L12 MnPt3 [Pm-3m]; SevenNet-0 (machine-learned potential); mean atomic volume: 15 Å^3/atom [observed: volume = 14.83 Å³/atom (diffraction)]
orthorhombic FeCo2SiGe [Pmma]; DFT (PBEsol); mean atomic volume: 12 Å^3/atom
trigonal Ta2W [P-3m1]; EAM (force field); mean atomic volume: 17 Å^3/atom
monoclinic Rb2CaZn2S4 [C2/m]; DFT (PBEsol); mean atomic volume: 24 Å^3/atom
monoclinic V3WCo4Ge4 [Pm]; HSE06 hybrid DFT; mean atomic volume: 13 Å^3/atom
orthorhombic LiPtPd2 [Cmmm]; r2SCAN meta-GGA; mean atomic volume: 14 Å^3/atom
monoclinic Ga4AlP3Sb2 [Cm]; HSE06 hybrid DFT; mean atomic volume: 23 Å^3/atom
orthorhombic NiSn4 [Ccce]; r2SCAN meta-GGA; mean atomic volume: 23 Å^3/atom
YS2 [P21/c]; r2SCAN meta-GGA; mean atomic volume: 20 Å^3/atom
Y2ScRh3 [Cmmm]; r2SCAN meta-GGA; mean atomic volume: 19 Å^3/atom
tetragonal VB [I41/amd]; DFT (PBEsol); mean atomic volume: 9 Å^3/atom [observed: VB (Cmcm): volume = 9.43 Å³/atom (diffraction)]
hexagonal U2Ni3Al [P63/mmc]; r2SCAN meta-GGA (remark: doubtful); mean atomic volume: 15 Å^3/atom
Pd8Zn2Sb [C2/m]; DFT (PBEsol); mean atomic volume: 15 Å^3/atom
rhombohedral In4GaAsSb4 [R3m]; PET-OMAD-S (machine-learned potential); mean atomic volume: 32 Å^3/atom
orthorhombic TiV3In2 [Amm2]; DFT (PBEsol); mean atomic volume: 16 Å^3/atom
rhombohedral BaCu4P2 [R-3m]; DFT (PBEsol); mean atomic volume: 16 Å^3/atom